r2SCAN run on Ga4HgAs4S (space group Cm, #8) finished: mean atomic volume = 23.3 A^3/atom
r2SCAN+rVV10 run on CsCuSe4 (space group P212121), (001) surface finished: surface energy = 0.23 J/m^2
r2SCAN run on Mo5B3 (space group I4/mcm, #140), interstitial Zn atom (remark: with one B atom pushed out of its site, with the framework broken) finished: Zn binding energy (one added atom) = -3.17 eV
r2SCAN run on ordered CdSn0.5Si0.5P2 (space group I-4, #82), (101) surface plane finished: surface energy = 0.83 J/m^2
HSE06 run on ScLaSe3 (space group Pnma, #62) finished: magnetic moment = 0.00 μB per atom
r2SCAN, with faces that a learned potential relaxed and DFT didn't run on MnNi3Ga (space group C2/c), face: (1 5 -1) finished: energy of formation of a 5 nm nanocrystal based on surface slabs optimised with an ML potential instead of DFT = -0.090 eV atom⁻¹
PBEsol run on TiTbSi (space group P4/nmm, #129) finished: mean atomic volume = 20.0 A^3/atom [lab value: volume 20.44 Å³/atom (diffraction)]
r2SCAN run on In2PdLi (space group Fm-3m, #225) finished: ΔH_f = -0.52 eV atom⁻¹
r2SCAN run on BeMgSi2P4 (space group I-4, #82) finished: G = 52 GPa, Young's modulus = 130 GPa
r2SCAN+U run on double perovskite WMnCa2O6, neutral W vacancy defect, W-rich finished: formation enthalpy = 7.03 eV
r2SCAN run on HgHf15C8N8 (space group P1, #1), (001) surface plane finished: surface energy = 1.74 J/m^2
r2SCAN run on GaNi4Ge (space group Cmcm, #63) finished: calculated band gap E_g = 0.00 eV
HSE06 with spin-orbit coupling where it matters, over all directions run on cubic ZrPbO3 (space group Pm-3m, #221) finished: electron effective mass = 0.32 m₀
r2SCAN run on AlSiSe3 (space group P-31m, #162) finished: ε_∞ (r2SCAN) = 6.91
r2SCAN run on SnPd6Sc (space group P4/mmm, #123), (100) surface plane finished: vacuum work function = 4.48 eV
r2SCAN+U run on rhombohedral BiFeO3 (space group R3c), (01-12) surface finished: surface energy = 0.72 J/m^2
HSE06 run on NiK2As2 (space group Cmcm, #63) finished: calculated minimum vertical gap between the valence and conduction bands = 1.40 eV, calculated E_g (with SOC) = 1.40 eV
r2SCAN run on rock-salt GaN (space group Fm-3m, #225), neutral N vacancy defect finished: net magnetic moment of the vacancy supercell relative to the pristine supercell = 0.00 μB
r2SCAN+rVV10 run on InCd2CuS4 (space group I-4, #82) finished: ΔH_f = -0.70 eV atom⁻¹
r2SCAN run on NaMg6GaO8 (space group P4/mmm) finished: bulk modulus = 158 GPa
r2SCAN+rVV10 run on Pd2YSi2 (space group I4/mmm, #139), (102) surface plane finished: surface energy = 1.76 J/m^2
HSE06, as a correction to r2SCAN+rVV10 run on ReMnF6 (space group R-3, #148), (01-12) surface plane finished: IP_HSE06 = 8.19 eV, EA (HSE06, most stable surface) = 4.13 eV
r2SCAN run on RuLu (space group Pm-3m, #221) finished: G = 57 GPa, Young's modulus = 149 GPa
r2SCAN run on ordered Mg0.4Cd0.2Zn0.4Se (space group Imm2, #44) finished: mean atomic volume = 25.3 A^3/atom